| formula | symmetry | system | expt. | functional | theoretical electronic band gap [eV] |
|---|---|---|---|---|---|
| purple plague (AuAl2) | - | -1.5% [001] uniaxial strain | unstrained AuAl2 (Fm-3m): band gap = 0 eV (a metal, no gap) | GGA-PBEsol | 0.00 |
| AlGaO3 | P2_1 | +0.75% [100] uniaxial strain | AlGaO3 (alloy, R-3c): band gap = 6.45 eV (film, XPS energy-loss onset) | revPBE | 3.54 |